Simulation summary

When triclinic Cs<sub>2</sub>Ag<sub>2</sub>HfSeS<sub>3</sub> (P1, No. 1) is calculated with GGA-PBEsol, the volume is 28.5 Å³ per atom. When cubic Ca<sub>4</sub>Ga<sub>6</sub>O<sub>13</sub> (I-43m, No. 217) is calculated with TM, the volume is 16.0 Å³ per atom. When trigonal MgCd<sub>2</sub>O<sub>3</sub> (P-3m1, No. 164) (-1.5% biaxial strain in the (0001) plane) is calculated with PBEsol+D3(BJ), the calculated energy band gap is 0.63 eV. We ran PET-MAD-S 1.6 (machine-learned potential) on monoclinic In<sub>2</sub>SbAlP<sub>3</sub>As (Pm, No. 6) (remark: doubtful: the cell and its end members may not have kept one structure) and found that its energy relative to the composition-weighted average of In<sub>3</sub>AlP<sub>3</sub>As and Sb<sub>3</sub>AlP<sub>3</sub>As in their Amm2 forms is 83.25 meV/atom. We ran HISS on orthorhombic Ni<sub>2</sub>AuIn<sub>3</sub> (Cmmm, No. 65) and found that its calculated energy band gap is 0.00 eV. We ran GGA-PBEsol on trigonal Ba<sub>2</sub>CaMg<sub>6</sub>Sb<sub>6</sub> (P-31m, No. 162) and found that its average lattice thermal conductivity at room temperature is 3.430 W m-1 K-1, its lattice thermal conductivity κ<sub>⊥</sub> (normal to c) at room temperature is 3.479 W m-1 K-1, its κ<sub>L</sub> along the c axis at room temperature is 3.334 W m-1 K-1 and its Tr(κ<sub>L</sub>)/3 at room temperature with zero isotopic mass variance is 3.465 W m-1 K-1. We ran r²SCAN on ordered Sr<sub>0.5</sub>Ca<sub>0.5</sub>YAu<sub>2</sub>Zn<sub>2</sub> (C2/m) ((001) biaxial strain, ε = +2.4%) and found that its strain energy per atom is 7.854 meV/atom and its average in-plane normal stress (+ tensile, − compressive) is 2.297 GPa. We ran r2SCAN+SOC on monoclinic V<sub>3</sub>Zn<sub>6</sub>Al<sub>2</sub>Ga (C2/m, No. 12) and found that its D(E) averaged from about 0.4 eV below to about 0.4 eV above E<sub>F</sub> is 0.332 states/eV per atom and its energy relative to the composition-weighted average of VZn<sub>2</sub>Ga and VZn<sub>2</sub>Al in their P4/mmm forms is 0.795 meV/atom. When triclinic CaHfSe<sub>3</sub> (P-1, No. 2) is calculated with PET-MAD-S 1.6 (machine-learned potential), the ΔE<sub>f</sub> is -1.70 eV atom⁻¹. We ran HSE12 on tetragonal Ga<sub>8</sub>NP<sub>7</sub> (P-4m2, No. 115) (on the lattice of Al8NP7) and found that its calculated minimum direct band gap is 1.712 eV. We ran LDA (VWN)+SOC on orthorhombic TaW<sub>3</sub> (Immm, No. 71) and found that its D(E) averaged from about 0.2 eV below to about 0.2 eV above E<sub>F</sub> is 0.379 states/eV per atom and its mean Fermi speed is 7.458 10⁵ m/s. We ran r2SCAN+D4 on 3R-copper aluminum oxide (-0.8% uniaxial strain along [11-20]) (remark: without LO-TO splitting) and found that its highest phonon wavenumber at q = 0 (without LO–TO splitting) is 782 cm-1. Measurements on unstrained CuAlO2 (delafossite, R-3m) find a highest zone-centre phonon of 767 cm⁻¹ (powder, Raman spectroscopy). We ran HSE06 on monoclinic Cs<sub>2</sub>ScAlTe<sub>4</sub> (C2, No. 5) and found that its direction-averaged hole mass m<sub>h</sub> (harmonic mean) is 1.017 m_e and its energy relative to the composition-weighted average of CsAlTe<sub>2</sub> and CsScTe<sub>2</sub> in their C2/c forms is -16.73 meV/atom. We ran r²SCAN on Hf4Ge4Se3S (I4mm) and found that its ΔE<sub>f</sub> is -1.08 eV atom⁻¹. We ran EV93 on trigonal Al<sub>6</sub>N<sub>5</sub>P (P31m, No. 157) (+2.4% biaxial strain in the (0001) plane) and found that its calculated minimum direct band gap is 3.301 eV. When tetragonal Sc<sub>3</sub>TiIn<sub>4</sub> (I4/mmm, No. 139) (on the lattice of LuSc3In4) is calculated with GGA-PBEsol, the lowest ω<sub>opt</sub>(Γ) (< 0 if imaginary) is 47.14 cm-1. When LaZnGa2Al4 (P4/mmm) is calculated with HSE06, the volume is 19.5 Å³ per atom. When triclinic Hf<sub>3</sub>Se<sub>2</sub>S<sub>3</sub>Te (P1, No. 1) is calculated with rVV10 (remark: doubtful), the average electron effective mass is 0.52 m_e. When monoclinic Cu<sub>2</sub>ZnSiO<sub>4</sub> (C2/m, No. 12) is calculated with PBE0, the calculated energy band gap is 3.35 eV. We ran r2SCAN-L on rhombohedral ScNaSSe (R3m, No. 160) and found that its ΔE<sub>f</sub> is -1.76 eV atom⁻¹. We ran HSE06 on trigonal VTa<sub>4</sub>MoC<sub>6</sub> (P-3m1, No. 164) and found that its volume is 10.5 Å³ per atom. We ran r²SCAN on tetragonal BaAuIn<sub>3</sub> (I4mm, No. 107) (+2% biaxial strain in the (110) plane, other dimensions held) (remark: without LO-TO splitting) and found that its highest phonon wavenumber at q = 0 (without LO–TO splitting) is 132 cm-1. When monoclinic Y<sub>2</sub>C<sub>3</sub>N<sub>6</sub> (C2/m, No. 12) is calculated with LDA, the average electron effective mass is 0.78 m_e. We ran r²SCAN on trigonal CaCu<sub>2</sub>S<sub>2</sub> (P-3m1, No. 164) and found that its lowest ω<sub>opt</sub>(Γ) (< 0 if imaginary) is 73.85 cm-1, its average lattice thermal conductivity at room temperature is 1.728 W m-1 K-1, its lattice thermal conductivity κ<sub>⊥</sub> (normal to c) at room temperature is 1.764 W m-1 K-1, its κ<sub>L</sub> along the c axis at room temperature is 1.655 W m-1 K-1 and its Tr(κ<sub>L</sub>)/3 at room temperature with zero isotopic mass variance is 1.732 W m-1 K-1. When NbCu3 (P4/nmm) is calculated with PET-OMat-S (machine-learned potential), the Voigt–Reuss–Hill shear modulus is 40.60 GPa, the VRH Young's modulus is 111.5 GPa, the C11 is 201.3 GPa, the C12 is 115.5 GPa, the C13 is 132.5 GPa and the C33 is 163.9 GPa. When rhombohedral Sr<sub>2</sub>AuAs (R-3m, No. 166) is calculated with MACE-MPA-0 (machine-learned potential), the Debye temperature from elastic constants is 156.0 K. We ran HISS on triclinic TaNbW<sub>10</sub> (P-1, No. 2) and found that its volume is 16.0 Å³ per atom. When BaAl2O4 (P6322) (+1.5% uniaxial strain along [1-100], other dimensions held) is calculated with HSE06, the mean NN distance is 1.913 Å, the min. Ba–1NN distance is 2.902 Å and the longest Ba–X distance (X = first-shell neighbor) is 3.055 Å. We ran CHGNet 0.3.0 (machine-learned potential) on tetragonal LaFe<sub>2</sub>Si<sub>2</sub> (I4/mmm, No. 139) (remark: without LO-TO splitting) and found that its highest phonon wavenumber at q = 0 (without LO–TO splitting) is 295 cm-1. We ran PET-OMAD-S+D3(BJ) (machine-learned potential) on cubic NaCaAlH<sub>6</sub> (F-43m, No. 216) and found that its ΔE<sub>f</sub> is -0.35 eV atom⁻¹. When 2H-silicon carbide (+4.5% shear strain between [1-100] and [0001]) is calculated with B3LYP, the calculated minimum direct band gap is 5.769 eV. As measured, unstrained SiC (3C, F-43m) has a smallest direct gap of 6.0 eV (298 K). When cubic Ca<sub>2</sub>AuBi (Fm-3m, No. 225) (-1.5% biaxial strain in the (001) plane) is calculated with HSE06, the strain energy per atom is 4.225 meV/atom and the average in-plane normal stress (+ tensile, − compressive) is -1.669 GPa.